Ga$_{6}$AlP$_{2}$As$_{5}$ (Cm), Si substituting for P ($\mathrm{Si_{P}}$) (next to 1 Al and 3 Ga), 1 in 6 | HSE06 | calculated width of the largest electronic gap close to E$_{F}$: 1.783 eV | calculated E$_{LUMO}$ − E$_{HOMO}$: 0.000 eV
TiSi3O8 (Pmmm), neutral O vacancy (site 4 of 4), 36-atom cell | LDA+U | calculated width of the largest electronic gap close to E$_{F}$: 1.410 eV | calculated E$_{LUMO}$ − E$_{HOMO}$: 0.154 eV
InAlPAs (P1), neutral missing P atom ($\mathrm{v_{P}}$) (next to 3 Al and 1 In), 32-atom cell | DD-r2SCANH (remark: doubtful) | calculated width of the largest electronic gap close to E$_{F}$: 0.728 eV
AlN (F-43m) | SCAN0 | calculated width of the largest electronic gap close to E$_{F}$: 5.707 eV | calculated E$_{LUMO}$ − E$_{HOMO}$: 5.707 eV; vs experiment: band gap 5.34 eV (zincblende)
Ag2SnTe3 (Cc) | HSE06 | calculated width of the largest electronic gap close to E$_{F}$: 0.431 eV | calculated E$_{LUMO}$ − E$_{HOMO}$: 0.431 eV; vs experiment: Ag2SnTe3 (phase not stated): band gap 0.08 eV (electrical)
NbSeO5 (P1), neutral Ar interstitial, 28-atom cell | DD-RSH-CAM | calculated width of the largest electronic gap close to E$_{F}$: 5.206 eV | calculated E$_{LUMO}$ − E$_{HOMO}$: 5.206 eV
Si$_{2}$S$_{3}$Se (Cm), As substituting for S ($\mathrm{As_{S}}$) (site 2 of 3), 1 in 24 | PBE0 | calculated width of the largest electronic gap close to E$_{F}$: 2.449 eV | calculated E$_{LUMO}$ − E$_{HOMO}$: 2.449 eV | net μ$_{spin}$ per cell: 1 Bohr magnetons | maximum local spin moment: 0.374 Bohr magnetons
orthorhombic KNbO$_{3}$, Ru substituting for Nb ($\mathrm{Ru_{Nb}}$), 1 in 8 | DD-RSH-CAM | calculated width of the largest electronic gap close to E$_{F}$: 3.494 eV | calculated E$_{LUMO}$ − E$_{HOMO}$: 3.494 eV | net μ$_{spin}$ per cell: 3 Bohr magnetons | maximum local spin moment: 1.798 Bohr magnetons
Mg$_{5}$NiO$_{6}$ (C2/m) | r2SCAN+rVV10 | calculated width of the largest electronic gap close to E$_{F}$: 2.933 eV | calculated E$_{LUMO}$ − E$_{HOMO}$: 2.933 eV
SrP (P$\bar{6}$2m) | CAM-B3LYP | calculated width of the largest electronic gap close to E$_{F}$: 3.871 eV | calculated E$_{LUMO}$ − E$_{HOMO}$: 3.871 eV
ZnMoO$_{4}$ (C2/m), F substituting for O ($\mathrm{F_{O}}$) (site 3 of 5), 1 in 16 | DD-PBE0 (remark: doubtful) | calculated width of the largest electronic gap close to E$_{F}$: 2.940 eV; vs experiment: undoped ZnMoO4 (P2/c): band gap 3.17 eV (powder, diffuse reflectance)
La$_{2}$OS$_{2}$ (Ibam), Se substituting for O ($\mathrm{Se_{O}}$), 1 in 6 | r2SCAN | calculated width of the largest electronic gap close to E$_{F}$: 1.254 eV | calculated E$_{LUMO}$ − E$_{HOMO}$: 1.254 eV
Sr$_{2}$PbSnO$_{6}$ (P2$_{1}$/c) | LDA | calculated width of the largest electronic gap close to E$_{F}$: 1.121 eV | calculated E$_{LUMO}$ − E$_{HOMO}$: 1.121 eV
HfSn$_{2}$S$_{6}$, In substituting for Sn ($\mathrm{In_{Sn}}$) in a sheet, 1 in 8 | TM | calculated width of the largest electronic gap close to E$_{F}$: 1.131 eV | calculated E$_{LUMO}$ − E$_{HOMO}$: 0.000 eV
CaOCl, neutral missing O atom ($\mathrm{v_{O}}$) in a sheet, 24-atom cell | HSE06 | calculated width of the largest electronic gap close to E$_{F}$: 5.457 eV | calculated E$_{LUMO}$ − E$_{HOMO}$: 5.457 eV
HgTl$_{2}$F$_{2}$ (I4/mmm), neutral Tl self-interstitial ($\mathrm{Tl_{i}}$), 25-atom cell | PBEsol | calculated width of the largest electronic gap close to E$_{F}$: 0.457 eV | calculated E$_{LUMO}$ − E$_{HOMO}$: 0.000 eV
Si2CN4 (Aea2), Ir substituting for Si, 25% Ir | r2SCAN | calculated width of the largest electronic gap close to E$_{F}$: 2.131 eV | calculated E$_{LUMO}$ − E$_{HOMO}$: 0.409 eV
pyrochlore Ca$_{2}$Ta$_{2}$O$_{7}$, Fe substituting for Ca ($\mathrm{Fe_{Ca}}$), 1 in 8 | HSE06 (remark: doubtful) | calculated width of the largest electronic gap close to E$_{F}$: 2.578 eV
ScAs3S6 (P21/m) | PBE0-1/3 | calculated width of the largest electronic gap close to E$_{F}$: 2.316 eV | calculated E$_{LUMO}$ − E$_{HOMO}$: 2.316 eV
β-Li$_{3}$TaO$_{4}$ (C2/c), Ru substituting for Ta ($\mathrm{Ru_{Ta}}$), 1 in 4 | DD-r2SCANH | calculated width of the largest electronic gap close to E$_{F}$: 4.803 eV | calculated E$_{LUMO}$ − E$_{HOMO}$: 4.803 eV | net μ$_{spin}$ per cell: 3 Bohr magnetons | maximum local spin moment: 2.172 Bohr magnetons; vs experiment: undoped Li3TaO4 (C2/c): smallest direct gap 4.85 eV (diffuse reflectance)
BeZnSn$_{2}$As$_{4}$ (I$\bar{4}$), Bi substituting for Sn ($\mathrm{Bi_{Sn}}$) (site 1 of 2), 1 in 10 | r2SCAN+rVV10 | calculated width of the largest electronic gap close to E$_{F}$: 0.405 eV | calculated E$_{LUMO}$ − E$_{HOMO}$: 0.079 eV
15R-SiC, Mo substituting for Si ($\mathrm{Mo_{Si}}$) (site 5 of 5), 5% Mo | r2SCANh (remark: doubtful) | calculated width of the largest electronic gap close to E$_{F}$: 0.992 eV; vs experiment: undoped SiC (15R, R3m): band gap 3.0 eV (indirect)
K$_{2}$PbHfSe$_{4}$ (P2/m) | vdW-DF3-opt1 | calculated width of the largest electronic gap close to E$_{F}$: 0.586 eV | calculated E$_{LUMO}$ − E$_{HOMO}$: 0.586 eV
LaAuO$_{3}$ (P2$_{1}$/m), neutral missing O atom ($\mathrm{v_{O}}$) (4-fold site), 30-atom cell | HSE12 | calculated width of the largest electronic gap close to E$_{F}$: 3.569 eV | calculated E$_{LUMO}$ − E$_{HOMO}$: 3.569 eV
CuIn2Se3Cl (P1), Hg substituting for In (site 1 of 2), 1 in 10 | HSE06 | calculated width of the largest electronic gap close to E$_{F}$: 1.464 eV | calculated E$_{LUMO}$ − E$_{HOMO}$: 0.000 eV
NaY$_{2}$AgSe$_{4}$ (P2/m) | HSE06 | calculated width of the largest electronic gap close to E$_{F}$: 2.532 eV | calculated E$_{LUMO}$ − E$_{HOMO}$: 2.532 eV
MgCd2Zn2O5 (Cm) | HSE06 | calculated width of the largest electronic gap close to E$_{F}$: 1.922 eV | calculated E$_{LUMO}$ − E$_{HOMO}$: 1.922 eV
Cd$_{2}$SSe (Pmm2) | HSE06 | calculated width of the largest electronic gap close to E$_{F}$: 1.663 eV | calculated E$_{LUMO}$ − E$_{HOMO}$: 1.663 eV
MgCdZn4S6 (R3m) | HSE06 | calculated width of the largest electronic gap close to E$_{F}$: 2.811 eV | calculated E$_{LUMO}$ − E$_{HOMO}$: 2.811 eV
fergusonite GdTaO$_{4}$ (C2/c), Al substituting for Ta ($\mathrm{Al_{Ta}}$), 1 in 4 | HSE06 | calculated width of the largest electronic gap close to E$_{F}$: 4.212 eV | calculated E$_{LUMO}$ − E$_{HOMO}$: 1.105 eV | net μ$_{spin}$ per cell: 26 Bohr magnetons | maximum local spin moment: 6.938 Bohr magnetons
ZrW$_{2}$O$_{8}$, As substituting for O ($\mathrm{As_{O}}$) (1-fold site) in a sheet, 1 in 24 | HSE12s (remark: doubtful) | calculated width of the largest electronic gap close to E$_{F}$: 1.486 eV
YInGeS$_{4}$ (P2$_{1}$) | GW (G0W0 from r2SCAN) | calculated width of the largest electronic gap close to E$_{F}$: 2.965 eV | calculated E$_{LUMO}$ − E$_{HOMO}$: 2.965 eV